DFT results

[GGA-PBEsol] ordered NbAs₀.₅P₀.₅ (space group Pc): atomic volume = 16.3 Å³/atom
[MEAM (force field)] Fe3CoNi8 (space group Pmmm), -1.2% biaxial strain in the (001) plane: atomic volume = 11.1 Å³/atom
[rVV10] TiReTe₄ (space group P6̄m2), pressurized to 3 GPa (remark: doubtful): D(E_F) = 0.769 states/eV per atom
[GGA-PBEsol] Y2HfZrO7 (space group Cm): m_e* = 0.49 m0
[r²SCAN] Ti₈C₅ (space group R3̄m), ε_biax = +3% in the (0001) plane: length of lattice vector a = 6.311 Å, c-axis lattice parameter = 14.63 Å, mass per unit volume = 4.372 g/cm3, average nearest-neighbor distance = 2.140 Å, distance from carbon to the closest atom in its first coordination shell = 2.126 Å, first-shell C bond distance (max.) = 2.211 Å; vs measured: unstrained Ti8C5 (trigonal ordered, R-3m): a = 6.115, c = 14.9 Å
[r²SCAN] ordered Ge₀.₂₅Si₀.₇₅O₂ (space group P3m1) (remark: doubtful): hole conductivity effective mass (directional harmonic mean) = 1.768 m0
[GGA-PBE] zirconium silicate (space group Cmmm): atomic volume = 10.5 Å³/atom; vs measured: ZrSiO4 (I41/amd): volume 10.93 Å³/atom (diffraction)
[GGA-PBEsol] ordered Ga₀.₇₅Al₀.₂₅P₀.₇₅Sb₀.₂₅ (space group P3m1) (remark: without LO-TO splitting): highest phonon wavenumber at q = 0 (without LO–TO splitting) = 434 cm⁻¹
[rVV10] W₂MoS₆ (space group P3m1), +3% (0001) biaxial strain, out-of-plane dimension fixed (remark: without LO-TO splitting): highest phonon wavenumber at q = 0 (without LO–TO splitting) = 427 cm⁻¹
[GGA-PBE] platinum diselenide, freestanding sheet: electron affinity (EA) = 4.36 eV
[HSE06@PBE] Y₃NbO₇ (space group Cmmm): computed minimum direct band gap = 4.780 eV
[GGA-PBEsol] PdNi (space group R3̄m), +2% (0001) biaxial strain, out-of-plane dimension fixed: average nearest-neighbor distance = 2.608 Å, distance from palladium to the closest atom in its first coordination shell = 2.608 Å, first-shell Pd bond distance (max.) = 2.709 Å
[r2SCAN+rVV10] BaRuN₂ (space group R3m): DOS within ~0.2 eV of E_F = 0.482 states/eV per atom, average Fermi velocity = 2.981 10⁵ m/s
[GLLB-SC] Cd₂SnMgO₄ (space group Pmm2), +1.6% (001) biaxial strain, out-of-plane dimension fixed: computed VBM–CBM gap = 1.91 eV
[BLYP] tetrataenite (FeNi): net spin moment = 1.59 μ_B/atom; vs measured: Fe0.5Ni0.5 (alloy, Fm-3m): saturation moment per atom 1.65 μB (magnetisation)
[PBE+D3(BJ)] ordered GeS₁.₇₅Se₀.₂₅ (space group P3m1), ε_biax = +1% in the (0001) plane: atomic volume = 19.9 Å³/atom
[r2SCAN+D3(BJ)] S (space group P3121): computed VBM–CBM gap = 2.23 eV; vs measured: S (Fddd): band gap 2.6 eV (300 K)
[SevenNet-0 (machine-learned potential)] Ga5As3Sb2 (space group R3m), +0.5% biaxial strain in the (0001) plane: E_strain = 0.343 meV per atom, mean in-plane normal stress in the tension-positive convention = 0.409 GPa
[MACE-MPA-0 (machine-learned potential)] ScAl3O6 (space group R3): lowest ω_opt(Γ) (< 0 if imaginary) = 225.5 cm⁻¹
[GGA-PBEsol] MgZn₂O₃ (space group P6₃mc): energy relative to the P3m1 ordering with 33% unlike pairs = 0.290 meV per atom
[MACE-MPA-0 (machine-learned potential)] Co2Ge (space group Pnma): atomic volume = 11.6 Å³/atom
[vdW-DF2] Sb2I2F11 (space group C2): atomic volume = 19.1 Å³/atom
[LDA] BaPbZrNbO₆ (space group Pmm2): computed VBM–CBM gap = 0.00 eV
[GGA-PBEsol] B2 cesium bromide, +2.4% (110) biaxial strain, out-of-plane dimension fixed: static dielectric constant = 9.3; vs measured: unstrained CsBr (Pm-3m): static permittivity 6.51 (298 K, at 1 MHz)
[r²SCAN] Mn₂PbO₄ (space group Ama2): maximum local spin moment = 3.750 μ_B
[PBEsol+SOC] Pb (space group Fm-3m): DOS within ~0.2 eV of E_F = 0.515 states/eV per atom, average Fermi velocity = 13.35 10⁵ m/s, polycrystalline shear modulus in the Voigt-Reuss-Hill approximation = 11.18 GPa, modulus of elasticity (Hill average) = 31.01 GPa, single-crystal elastic constant C11 = 53.06 GPa, single-crystal elastic constant C12 = 42.30 GPa; vs measured: shear modulus 5.59 GPa (cast), Young's modulus 16 GPa (fcc, 298 K), C11 48 GPa (fcc, single crystal), C12 42.31 GPa (fcc, single crystal, 296 K, adiabatic)
[rev-vdW-DF2] hexagonal close-packed rhenium: computed VBM–CBM gap = 0.00 eV; vs measured: band gap 0 eV (a metal, no gap)
[MACE-MPA-0 (machine-learned potential)] NbZrAlN₃ (space group I4mm): largest normal-mode wavenumber at the simulation cell's Brillouin-zone center = 590.2 cm⁻¹
[PET-OMAD-S (machine-learned potential)] titanium nitride, ε_biax = -1.5% in the (001) plane: E_strain = 9.076 meV per atom, mean in-plane normal stress in the tension-positive convention = -10.75 GPa
[GGA-PBE] HfMoO₅ (space group I4mm): atomic volume = 19.4 Å³/atom
[LDA] CaMg₂Bi₂ (space group P3̄m1), [0001] axis strained by +3%, remaining dimensions unchanged: computed minimum direct band gap = 0.613 eV
[PET-OMat-S (machine-learned potential)] Fe6AlBiN2 (space group Fm-3m) (remark: without LO-TO splitting): highest phonon wavenumber at q = 0 (without LO–TO splitting) = 566 cm⁻¹